Computed values

Within MACE-MPA-0 (machine-learned potential), tetragonal ordered Hf₀.₅Ti₀.₅Li (P4mm, #99) is found to have a volume of 20 Å^3/atom. cubic IrKCs₂H₆ (Fm-3m, #225) was studied in LDA, where its volume equals 16 Å^3/atom. orthorhombic strontium dioxide (SrO₂) (Pna2₁, #33) was studied in PET-OMat-S (machine-learned potential), where its volume equals 15 Å^3/atom. Experiment gives SrO2 (I4/mmm) a volume of 13.76 Å³/atom (diffraction). GeSi5C2 (Pmm2) (+1.2% uniaxial strain along [100]) was studied in mBEEF, where its volume equals 15 Å^3/atom. Within HSE06, tetragonal Hf₂GeSb₃ (P-4m2, #115) is found to have a volume of 22 Å^3/atom. tetragonal ordered Sc₀.₅In₀.₅N (P4/nmm, #129) ((001)-plane biaxial strain: -1.5%) was studied in SevenNet-0 (machine-learned potential), where its volume equals 12 Å^3/atom. Within rVV10, CaMgAsCl (R-3m) (at 6 GPa) is found to have a volume of 22 Å^3/atom. PtAg3 (P63/mmc) was studied in EAM (force field), where its volume equals 16 Å^3/atom. MgPd5As (P4/mmm) was studied in r²SCAN-L, where its volume equals 16 Å^3/atom. perovskite potassium zinc trifluoride (at 20 gigapascals) was studied in MACE-MPA-0 (machine-learned potential), where its volume equals 12 Å^3/atom. Experiment gives KZnF3 (Pm-3m) at ambient pressure a volume of 13.29 Å³/atom (diffraction). Within PBEsol, orthorhombic Al₂Ga₂InAs₅ (Imm2, #44) is found to have a volume of 24 Å^3/atom. Within LDA+SOC, hexagonal PdVS₂ (P-6m2, #187) is found to have a volume of 15 Å^3/atom. tetragonal Os₂GdSi₂ (I4/mmm, #139) was studied in MACE-MPA-0 (machine-learned potential), where its volume equals 17 Å^3/atom. A15 trivanadium silicide (-2% [110] uniaxial strain) was studied in LDA, where its volume equals 12 Å^3/atom. When unstrained V3Si (Pm-3n) is measured, the volume is 13.24 Å³/atom (diffraction). orthorhombic PdY (Cmcm, #63) was studied in PET-OMAD-S (machine-learned potential), where its volume equals 22 Å^3/atom. Within HSE12s, orthorhombic AlGaCuHf (Pmmm, #47) is found to have a volume of 16 Å^3/atom.